According to HSE06 hybrid DFT, Li2VOF4 (Cc) has a calculated bandgap of 3.46 eV. According to HSE06 hybrid DFT, tetragonal CaMgZn₂O₄ (I-42m) has a calculated lowest direct bandgap of 3.66 eV and a calculated band gap with SOC of 3.61 eV. According to r2SCAN meta-GGA, orthorhombic SrOsO₃ (Pnma) has a Sr 4d PDOS at E_F (states/eV/Sr atom) of 0.022, an Os 5d PDOS at E_F (states/eV/Os atom) of 0.75 and an O 2p PDOS at E_F (states/eV/O atom) of 0.10. At the r2SCAN meta-GGA level, monoclinic Co₄Si₅ (P2₁/m) shows an interband contribution to ε_2 at 0.5 eV of 14, an interband contribution to ε_2 at 0.75 eV of 9.2, an interband contribution to ε_2 at 1 eV of 11, an interband contribution to ε_2 at 1.25 eV of 12, an interband contribution to ε_2 at 1.5 eV of 17 and an interband contribution to ε_2 at 2 eV of 17. At the r2SCAN+rVV10 level, monoclinic K₂CdNpSe₄ (P2/m) shows a distance between the nearest neptunium and selenium atoms of 2.82 Å, a distance between the nearest cadmium and selenium atoms of 2.84 Å and a distance between the nearest potassium and selenium atoms of 3.21 Å. According to HSE06 hybrid DFT, moschelite (mercurous iodide) has a calculated lowest direct bandgap of 2.63 eV, a calculated band gap with SOC of 2.12 eV and a calculated direct gap E_g,dir with spin-orbit coupling included of 2.49 eV. In experiments on HgI (I4/mmm), the band gap is 2.37 eV (at 300 K, by optical absorption, on a single crystal). At the r2SCAN meta-GGA level, tetragonal ordered Ba₀.₇₅Sr₀.₂₅F₂ (I4/mmm) shows a density of states effective mass for electrons of 0.58 mₑ, an effective density of states in the conduction band at 300 K of 1.1e+19 cm⁻³, an E_CB2 − E_CB1 of 0.41 eV, a hole effective mass m_p* of 5.0 mₑ, a valence-band density-of-states effective mass of 14 mₑ and a valence band effective density of states N_v at 300 K of 1.3e+21 cm⁻³. At the r2SCAN+rVV10 level, C14H16BrNO4 (P21) shows an effective mass of holes in the b direction of 1.0 mₑ. According to r2SCAN+rVV10, monoclinic ordered Rb₀.₅K₁.₅InCl₃ (C2/m) has an electric field gradient V_zz at Rb of -1.02 ×10²¹ V/m², an EFG asymmetry parameter η at the Rb site of 0.54, a magnitude of C_Q(Rb) of 3.30 MHz, a frequency of the uppermost Rb NQR line of 1.73 MHz, an electric field gradient V_zz at In of -0.59 ×10²¹ V/m² and an EFG asymmetry parameter η at the In site of 0.12. At the r2SCAN+U level, triclinic Li₂MnCr₂Ti₂(PO₄)₆ (P-1) shows a number of 3d electrons per manganese atom in filled states of 5.1, a mean energy of the filled manganese 3d states measured from the valence band edge of -2.16 eV, a number of 3d electrons per chromium atom in filled states of 4.0, a mean energy of the filled chromium 3d states measured from the valence band edge of -2.26 eV, a number of 3d electrons per titanium atom in filled states of 1.9 and a mean energy of the filled titanium 3d states measured from the valence band edge of -4.65 eV. At the HSE06 hybrid DFT level, monoclinic K₃Sc₂NpS₆ (C2/m) shows a calculated lowest direct bandgap of 1.86 eV. At the r2SCAN+rVV10 level, hexagonal K₅AuP₂ (P6₃/mmc) shows a ΔE_f of -0.49 eV per atom. At the r2SCAN meta-GGA level, tetragonal YbFe₂Si₂ (I4/mmm) (remark: metallic, and in good metals electrons carry most of the heat) shows a ratio of bulk modulus to shear modulus of 1.99, a v_l of 4.84 km/s, a shear sound velocity of 2.66 km/s, a v_m of 2.96 km/s, a Debye temp. of 355 K and a theoretical minimum κ_L of 0.92 W m-1 K-1. According to r2SCAN meta-GGA, hexagonal Ba₂AuGe₃ (P-6m2) has an interband contribution to ε_2 at 0.5 eV of 23, an interband contribution to ε_2 at 0.75 eV of 15, an interband contribution to ε_2 at 1 eV of 14, an interband contribution to ε_2 at 1.25 eV of 14, an interband contribution to ε_2 at 1.5 eV of 16 and an interband contribution to ε_2 at 2 eV of 13. At the r2SCAN+U+rVV10 level, cubic Tl₂CuCrBr₆ (Fm-3m) shows a ΔE_f of -0.82 eV per atom. According to r2SCAN meta-GGA, Ta8O13(SO4)8 (R-3) has a spacing between the uppermost valence band and the next one of like spin of 2.62 eV and a magnitude of the VBM offset between spin channels of 1.35 eV.